Computed values

crystal	space group	case	theory	remark	result	measured
NaRa₂O₆Cl	Fm3̄m, No. 225	-	PET-MAD-S 1.6 (machine-learned potential)	-	lowest optical phonon at the zone centre (negative if imaginary) 100.5 cm⁻¹	-
NaScPb₂O₆	R3, No. 146	-0.5% (101̄0) biaxial strain	DFT (PBEsol)	doubtful	mean electronic relative permittivity 6.328; long-wavelength refractive index (mean over directions) 2.516	-
TiCuRhGa	F4̄3m, No. 216	-	r2SCAN meta-GGA	-	volume 14 Å³ per atom	-
MgHg₂ZnTe₄	Pmm2, No. 25	with the lattice vectors of CdHg₂ZnTe₄	GW (G0W0@r2SCAN)	-	calculated smallest direct gap 1.156 eV	-
Mo4GaGeC2	P-6m2	-	HSE06 hybrid DFT	-	density of states within about 0.2 eV of the Fermi level 0.406 states/eV per atom	-
Ti₂CuAl₂	I4mm, No. 107	-	r2SCAN meta-GGA	-	volume 15 Å³ per atom	-
Si₂CGe	I4̄2d, No. 122	-0.75% (001) biaxial strain	GFN1-xTB (tight binding)	-	volume 16 Å³ per atom	-
SrNiAuGa	R3m, No. 160	-	HSE03	-	volume 22 Å³ per atom	-
BaAsH	P21/m	-	rSCAN	-	volume 26 Å³ per atom	-
Rb₃AuI₂	I4/mmm, No. 139	-	HSE06 hybrid DFT	-	bulk modulus 10 GPa	-
B2 MnPd	Pm-3m	-2% biaxial strain in the (110) plane	r2SCAN meta-GGA	not the ground state	volume 15 Å³ per atom	unstrained MnPd (Pm-3m): volume 15.63 Å³/atom (diffraction)
SrCdAsI	R3̄m, No. 166	-1% (0001) biaxial strain	rVV10	-	energy relative to the unstrained cell 1.382 meV/atom; mean in-plane stress, positive in tension -0.681 GPa	-
TiTaPdAl3	Amm2	-	WC	-	density of states within about 0.2 eV of the Fermi level 0.460 states/eV per atom	-
YSc₂In₃N₆	P3m1, No. 156	-	HSE06 hybrid DFT	-	calculated smallest direct gap 2.732 eV	-
Hg₂SiSe₄	I4̄, No. 82	-	MACE-MPA-0 (machine-learned potential)	-	bulk modulus 30 GPa	-
SnC5Si2	Amm2	-	MACE-MPA-0 (machine-learned potential)	-	lowest optical phonon at the zone centre (negative if imaginary) 80.29 cm⁻¹	-